SnSi₃C₂Ge₂ (Cm), +2% uniaxial strain along [100] by GGA-PBE => a 12.25 angstrom, b-axis lattice constant 3.616 angstrom, unit cell dimension c 6.339 angstrom, density ρ 4.460 g cm⁻³, average nearest-neighbor distance ⟨d_NN⟩ 2.094 angstrom, d_min(Si–first shell) 1.888 angstrom
Fe4Co3Pd (P4/mmm) by EAM (force field) (remark: without LO-TO splitting) => highest phonon wavenumber at q = 0 (without LO–TO splitting) 312 cm⁻¹
TaV₂W₃ (Cmmm), +0.75% uniaxial strain along [100] by LDA => DOS within ~0.2 eV of E_F 0.758 states/eV per atom, E_strained − E_unstrained 0.622 meV per atom, longitudinal stress in uniaxial tension (+) or compression (−) 1.923 GPa
fluorite-type LaH₂ (Fm3̄m) by rSCAN => average volume per atom 15.1 Å^3/atom [experiment: volume = 15.00 Å³/atom (diffraction)]
Ga₄Se₃S (R3m) by r²SCAN (remark: doubtful: it includes the strain energy of another functional's geometry) => enthalpy of formation -0.70 eV atom⁻¹
simple cubic Ge (Pm3̄m) by GFN1-xTB (tight binding) => C44 23.61 GPa, Hill-averaged Poisson ratio 0.369, longitudinal wave velocity of the polycrystalline aggregate 4.762 km s⁻¹, isotropic aggregate V_S 2.171 km s⁻¹, Debye temperature from elastic constants 269.2 K [experiment: Ge (Fd-3m): Poisson's ratio = 0.28, longitudinal speed of sound = 5400 m/s; Ge (cubic, Fd-3m): transverse speed of sound = 3.2 km/s; Ge (diamond cubic, Fd-3m): Debye temperature = 378 K (calorimetric, from low-temperature heat capacity)]
corundum-type Rh₂O₃, +2% biaxial strain in the (0001) plane by GGA-PBE => calculated lowest direct band-gap energy E_dir 0.655 eV [experiment: unstrained Rh2O3 (III, Pbca): band gap = 1.2 eV]
WMoS₆ (Amm2), +4.5% biaxial strain in the (001) plane, other dimensions held by rVV10 => E_strained − E_unstrained 33.99 meV per atom, average in-plane normal stress (+ tensile, − compressive) 3.991 GPa
α-quartz SiO₂ (P3₂21) by GGA-PBEsol => effective mass of electrons 0.50 m_e [experiment: SiO2 (amorphous): electron mass = 0.5 m_e (film, tunnelling effective mass, thermally grown thin oxide, Fowler-Nordheim tunnelling)]
RhCu₃Al₈ (C2) by MACE-MPA-0 (machine-learned potential) => enthalpy of formation -0.32 eV atom⁻¹
simple cubic Bi (Pm-3m) by WC => average volume per atom 33.4 Å^3/atom [experiment: Bi (R-3m): volume = 35.38 Å³/atom (diffraction)]
YSc₄N₅ (R3̄m), +1.6% biaxial strain in the (10-10) plane by PET-MAD-S 1.6 (machine-learned potential) => average volume per atom 12.2 Å^3/atom
YN (Fm3̄m), on the lattice of InN by PET-OMat-S (machine-learned potential) => VRH shear modulus G 155.4 GPa, E_VRH 384.6 GPa, C11 521.0 GPa, C12 105.9 GPa, C44 127.9 GPa
ScInN2 (C2) by PET-OMAD-S (machine-learned potential) => lowest Γ-point phonon frequency excluding acoustic modes (imaginary reported as negative) 131.5 cm⁻¹
TiNbSiGe (Pmm2), +1% biaxial strain in the (001) plane by GGA-PBE => calculated band gap 0.00 eV
NaCl-type CsI by LAK => average volume per atom 58.4 Å^3/atom [experiment: CsI (Pm-3m): volume = 47.62 Å³/atom (diffraction)]